Computed values

| compound | space group | case | functional | remark | result | measured |
|---|---|---|---|---|---|---|
| MnCoAl2 intermetallic | P4/mmm | (110) slab, 5.9 Å film | GGA-PBEsol | - | net magnetization 0.80 μB/atom | - |
| CdO | F-43m | (110) surface, 7.3 Å film | GGA-PBE | - | E_surf 0.69 J m-2 | CdO (Fm-3m): mean surface energy 0.5 J/m² (rough surface enthalpy from heat of dissolution of powder, heat of solution calorimetry) |
| CoSn2 | I4/mcm | (101) surface, 4.1 Å film | r²SCAN | - | calculated band gap Eg 0.00 eV | - |
| tetragonal AgGaS2 (110) surface | - | 6.0 Å film | LDA | doubtful: it includes the strain energy of another functional's geometry | E_surf 0.57 J m-2 | - |
| WMoSe4 | Pmmn | sheet, 2 layers | CHGNet 0.3.0+D3(BJ) (machine-learned potential) | - | cleavage energy 0.54 J m-2 | - |
| SiGe | Cm | - | GGA-PBE | - | shortest distance between non-H atoms 2.369 Å | - |
| NbFeSb half-Heusler | - | Zr_Nb center, 1 in 8 | GGA-PBE | - | ΔE_sub -0.28 eV | - |
| HfTiN2 | Pmmn | (010) surface, 8.7 Å film | LDA | doubtful: it includes the strain energy of another functional's geometry | E_surf 1.98 J m-2 | - |
| CuInP2Se6 | P-31c | two-dimensional crystal, 1 layer | PBE+D3(BJ) | - | calculated Eg^dir 0.614 eV | - |
| GaAlNAs | P3m1 | neutral Al_Ga center, 36-atom cell, from the pure elements | SevenNet-l3i5 (machine-learned potential) | - | defect formation energy -0.74 eV | - |
| CoNi2Cu3 intermetallic | P3m1 | Ga_Ni center (next to 6 Cu and 6 Ni), 12.5% Ga | GGA-PBEsol | - | unit cell dimension a 2.485 Å; c-axis length 12.29 Å; average of the 12 shortest interatomic distances from the doping site 2.508 Å; per-atom volume change ΔV/V0 1.254 % | - |
| D023 ZrAl3 (100) surface | - | 4.0 Å film | GGA-PBEsol | - | E_surf 1.87 J m-2 | - |
| hexagonal Laves phase TaCr2 | - | - | r²SCAN | - | volume 13.7 A^3/atom | volume 14.11 Å³/atom (diffraction) |
| hexagonal VSi2 (0001) surface | - | 10.6 Å film | GGA-PBEsol | - | net magnetization 0.20 μB/atom | - |
| zirconium titanium oxide ZrTiO4 | C2/m | (100) slab, 15.4 Å film | GGA-PBE | - | ionization potential 6.00 eV | - |
| indium aluminum nitride InAlN2 | I-42d | (110) slab, 8.3 Å film | GGA-PBEsol | - | calculated band gap Eg 0.92 eV | Al0.5In0.5N (alloy, wurtzite, P63mc): optical gap 2.56 eV (film, sputtered on sapphire, degenerate n-type 10^20-10^21 cm-3, Burstein-Moss shifted) |